crystal, space group, system, functional, remark, result, observed
Bi3PS3Te3, Pm, -, rev-vdW-DF2, -, E_f -0.19 eV atom⁻¹, -
Lu₂SbO₂, "I4/mmm, no. 139", -, GGA-PBEsol, -, "density 9.261 g/cm3; mean nearest-neighbour (NN) spacing 2.414 Å; cell length a 3.742 Å; cell parameter along the c axis 12.90 Å; ⟨dNN⟩ (Lu site, 4-fold coordination) 2.168 Å", -
C9H14Br6N2O4, P21, on the lattice of C9H14Cl6N2O4, rVV10, -, conduction-band effective mass 1.44 m_0, -
Au₂In₂Sb, "P3̄m1, no. 164", +1% isotropic strain within the (0001) plane, r²SCAN, doubtful, DOS within ~0.2 eV of EF 0.374 states/eV per atom, -
CuHg₂TlSe₄, "Cm, no. 8", -, vdW-DF3-opt2, doubtful: it includes the strain energy of another functional's geometry, E_f -0.13 eV atom⁻¹, -
LaTaO4, I41/a, at 20 GPa, r²SCAN, -, cell volume per atom 12.3 Å3/atom, LaTaO4 (Cmc21) at ambient pressure: volume = 13.63 Å³/atom (diffraction)
ordered In₀.₅Ga₀.₅Se, "Imma, no. 74", -, HSE, doubtful: it includes the strain energy of another functional's geometry, total energy with respect to the P4/mmm-ordered phase -11.02 meV/atom, -
URhSn, "P6̄2m, no. 189", -, LDA+SOC, -, net magnetic moment μ 0.57 Bohr magnetons per atom, -
Ba₃SrPd₄Te₄, "C2, no. 5", +0.75% isotropic strain within the (010) plane, GGA-PBEsol, doubtful: the gap is so narrow that the bands may be inverted, harmonic mean of the directional hole effective masses 0.170 m_0, -
Nb₂SC MAX phase, "P6₃/mmc, no. 194", -, LDA, doubtful: it includes the strain energy of another functional's geometry, E_f -1.03 eV atom⁻¹, -
TaNiPt, "C2/m, no. 12", -, LDA, -, calculated electronic band gap 0.00 eV, -
Al₈PAs₃Sb₄, "C2, no. 5", +0.75% strain applied along the [010] axis, HSE06@PBE, -, calculated electronic band gap 1.80 eV, -
PdFe₄, "C2/m, no. 12", -, GGA-PBEsol, doubtful: it relaxed to a cell whose proportions differ from the given one's by over 8%, net magnetic moment μ 2.17 Bohr magnetons per atom, -
Cs₃Rb₂CuSbAs, "R3m, no. 160", -, PBEsol+D3(BJ), -, conduction-band effective mass 0.19 m_0, -
KAuSe₂O₈, "P1̄, no. 2", -, HSE, doubtful, harmonic mean of the directional hole effective masses 4.472 m_0, -
BaGa2GeO6, R3, R3 order with 67% unlike pairs, MACE-MPA-0 (machine-learned potential), -, total energy minus that of the R3̄ configuration in which 67% of pairs are unlike 9.349 meV/atom, -
GdSc₂ZnN, "P4/mmm, no. 123", -, MACE-MPA-0 (machine-learned potential), -, C44 53.52 GPa; Poisson's ratio (Voigt–Reuss–Hill average) 0.257; longitudinal wave velocity of the polycrystalline aggregate 5.444 km s⁻¹; vt (polycrystal) 3.114 km s⁻¹; ΘD (elastic) 388.2 K, -
δ′-Ti2N, I41/amd, +0.75% biaxial strain in the (110) plane, GGA-PBEsol, -, calculated electronic band gap 0.00 eV, -
Al₆PAs₅, "R3, no. 146", -, LC-ωPBE, -, calculated electronic band gap 6.85 eV, -
LiVIrAl, "F4̄3m, no. 216", -, LDA, -, lowest zone-center optical phonon frequency (negative if imaginary) 224.8 1/cm, -
TiW2Cu, P4mm, -, GGA-PBEsol, -, calculated electronic band gap 0.00 eV, -
pyrite-type GeN₂, -, "+1% biaxial strain parallel to (001), zero out-of-plane strain", HSE, -, calculated electronic band gap 3.61 eV, -
Hf₃Ru₄Sb, "R3̄m, no. 166", -, BEEF-vdW, -, cell volume per atom 17.0 Å3/atom, -
TiSnTaS₆, "R3, no. 146", -, r2SCAN+D3(BJ), -, cell volume per atom 21.2 Å3/atom, -